[r²SCAN] In3PdRh2La3 (P-62m): C11 = 116 GPa, C12 = 66.8 GPa, C13 = 75.7 GPa, C33 = 123 GPa, C44 = 40.1 GPa
[r²SCAN] BiMg2Sc (P4/mmm): C11 = 80.5 GPa, C12 = 49.3 GPa, C13 = 36.7 GPa, C33 = 53.7 GPa, C44 = 18.7 GPa, C66 = 32.1 GPa
[r²SCAN] Ca2MgSi2O7 (P-421m): C11 = 158 GPa, C12 = 88.8 GPa, C13 = 54.3 GPa, C33 = 164 GPa, C44 = 28.5 GPa, C66 = 63.5 GPa; vs measured: C11 175 GPa (295 K, piezoelectric resonance), C13 66 GPa (295 K, piezoelectric resonance), C33 151 GPa (295 K, piezoelectric resonance), C44 30 GPa (295 K, piezoelectric resonance), C66 54 GPa (295 K, piezoelectric resonance)
[r²SCAN] Mn4MoTi (F-43m): C11 = 209 GPa, C12 = 48.4 GPa, C44 = 84.0 GPa
[r2SCAN+rVV10] Sn3SbSe6 (P21/m): C46 = 7.4 GPa
[r²SCAN] MgY4La (P4/mmm): C11 = 71.8 GPa, C12 = 12.5 GPa, C13 = 30.7 GPa, C33 = 52.3 GPa, C44 = 38.5 GPa, C66 = 27.0 GPa
[r2SCAN+U] U3Na9Si4O20F2 (P2/m): C11 = 144 GPa, C12 = 70.1 GPa, C13 = 26.3 GPa, C22 = 151 GPa, C23 = 29.3 GPa, C33 = 111 GPa
[r²SCAN] HfLa2O5 (Cmcm): C11 = 185 GPa, C12 = 110 GPa, C13 = 68.9 GPa, C22 = 247 GPa, C23 = 91.6 GPa, C33 = 209 GPa
[r2SCAN+rVV10] ZnY3Te2 (Immm): C11 = 105 GPa, C12 = 13.7 GPa, C13 = 65.5 GPa, C22 = 165 GPa, C23 = 17.7 GPa, C33 = 105 GPa
[r²SCAN] V2Cr2C3 (C2/m): C46 = -8.2 GPa
[r²SCAN] Cu5Ba2Si4 (C2/m) (remark: elastically unstable): C11 = 123 GPa, C12 = 35.2 GPa, C13 = 48.6 GPa, C22 = 133 GPa, C23 = 41.6 GPa, C33 = 112 GPa
[r2SCAN+U] SnCoBi2O6 (P21/c): C44 = 82.6 GPa, C55 = 70.7 GPa, C66 = 41.9 GPa, C15 = 3.5 GPa, C25 = 2.5 GPa, C35 = 2.8 GPa
[r²SCAN] BiMg2O6P (Pnma): C44 = 54.8 GPa, C55 = 40.3 GPa, C66 = 33.4 GPa
[r²SCAN] WCr2Si6 (C222): C11 = 439 GPa, C12 = 78.1 GPa, C13 = 120 GPa, C22 = 453 GPa, C23 = 122 GPa, C33 = 453 GPa
[r²SCAN] Al2ZnTi3 (Cmmm): C44 = 111 GPa, C55 = 111 GPa, C66 = 96.4 GPa
[r²SCAN] Ga2Na4S5 (P21/c): C11 = 60.4 GPa, C12 = 21.8 GPa, C13 = 21.8 GPa, C22 = 53.4 GPa, C23 = 18.9 GPa, C33 = 50.8 GPa
[r²SCAN] ErPtF7 (P21/c): C44 = 58.5 GPa, C55 = 53.9 GPa, C66 = 42.8 GPa, C15 = 24.3 GPa, C25 = -20.1 GPa, C35 = -2.5 GPa
[r²SCAN] SrPdAs2 (Cmcm): C11 = 103 GPa, C12 = 53.0 GPa, C13 = 52.8 GPa, C22 = 131 GPa, C23 = 64.8 GPa, C33 = 120 GPa
[r2SCAN+U] Na2MgMnO4 (P2/m): C44 = 71.8 GPa, C55 = 63.0 GPa, C66 = 104 GPa, C15 = -1.7 GPa, C25 = 10.6 GPa, C35 = -3.0 GPa
[r²SCAN] Co5Mg2SiB2 (P4/mbm): C11 = 368 GPa, C12 = 132 GPa, C13 = 117 GPa, C33 = 414 GPa, C44 = 138 GPa, C66 = 129 GPa
[r2SCAN+rVV10] C9H10AgNO2 (P21): C46 = -2.0 GPa
[r2SCAN+U] MgCo3MnO8 (C2): C44 = 35.0 GPa, C55 = 27.4 GPa, C66 = 128 GPa, C15 = -12.3 GPa, C25 = 2.2 GPa, C35 = -11.2 GPa
[r²SCAN] Cu6OF11 (P1): C11 = 123 GPa, C12 = 90.5 GPa, C13 = 78.5 GPa, C22 = 126 GPa, C23 = 75.9 GPa, C33 = 135 GPa
[r²SCAN] AlCu4S4 (I-42m): C11 = 108 GPa, C12 = 62.5 GPa, C13 = 66.4 GPa, C33 = 109 GPa, C44 = 40.1 GPa, C66 = 42.7 GPa
[r²SCAN] AlCuTa (Amm2): C44 = 112 GPa, C55 = 107 GPa, C66 = 112 GPa
[r²SCAN] La5NS4 (R-3m): C11 = 141 GPa, C12 = 57.8 GPa, C13 = 71.6 GPa, C33 = 134 GPa, C44 = 66.8 GPa, C14 = 20.9 GPa
[r²SCAN] Cu2SiSe3 (Cmc21): C11 = 118 GPa, C12 = 53.0 GPa, C13 = 40.7 GPa, C22 = 116 GPa, C23 = 41.7 GPa, C33 = 141 GPa
[r2SCAN+rVV10] C9H11FN2O3 (P-1): C11 = 27.9 GPa, C12 = 9.9 GPa, C13 = 7.9 GPa, C22 = 16.9 GPa, C23 = 12.1 GPa, C33 = 44.6 GPa
[r2SCAN+U] WMnO4 (P21/c): C44 = 146 GPa, C55 = 81.8 GPa, C66 = 118 GPa, C15 = 20.5 GPa, C25 = -28.5 GPa, C35 = -14.3 GPa
[r2SCAN+rVV10] ordered CdSn0.5Ge0.5As2 (I-4): C11 = 86.5 GPa, C12 = 47.8 GPa, C13 = 49.4 GPa, C33 = 79.8 GPa, C44 = 38.1 GPa, C66 = 36.2 GPa
[r2SCAN+rVV10] BiAsSe (Pnma): C11 = 50.9 GPa, C12 = 31.8 GPa, C13 = 11.9 GPa, C22 = 110 GPa, C23 = 16.5 GPa, C33 = 58.4 GPa
[r²SCAN] NiMnLa2Si4 (Amm2): C44 = 78.6 GPa, C55 = 69.4 GPa, C66 = 66.5 GPa